Pt2B (P63/mmc, No. 194) was studied in DFT (LDA), where its volume equals 12 Å³/atom.
NaLiSrBr4 (Cm, No. 8) (at 3 GPa) was studied in DFT-HSE06, where its volume equals 27 Å³/atom.
Within DFT-r2SCAN, AcCuF6 (C2/m, No. 12) is found to have a volume of 13 Å³/atom.
When unstrained Ga2Se2Te (I41md) is measured, the volume is 28.26 Å³/atom (diffraction). Ga2Se2Te (I41md) (-0.5% uniaxial strain along [001]) was studied in AM05, where its volume equals 29 Å³/atom.
Within PET-OMAD-S+D3(BJ) (machine-learned potential), Be2SSe (I-42d, No. 122) (+1.6% uniaxial strain along [100]) is found to have a volume of 15 Å³/atom.
Within DFT (LDA), Pb3CdTe4 (C2/m, No. 12) is found to have a volume of 31 Å³/atom.
Ga3PSb2 (P3m1) was studied in DFT-r2SCAN, where its volume equals 26 Å³/atom.
Within LAK, Be3ZnSe4 (P-43m, No. 215) (at 2.5 GPa) is found to have a volume of 18 Å³/atom.
Within DFT-HSE06, Ca9Te2Se (C2/m) is found to have a volume of 39 Å³/atom.
Zr2CoAs4 (P-4m2, No. 115) was studied in DFT-r2SCAN, where its volume equals 18 Å³/atom.
Within MACE-MPA-0 (machine-learned potential), Mg6Ti2NbPb3 (C2/m, No. 12) is found to have a volume of 21 Å³/atom.
La3AlO (Pm-3m, No. 221) was studied in DFT-r2SCAN, where its volume equals 26 Å³/atom.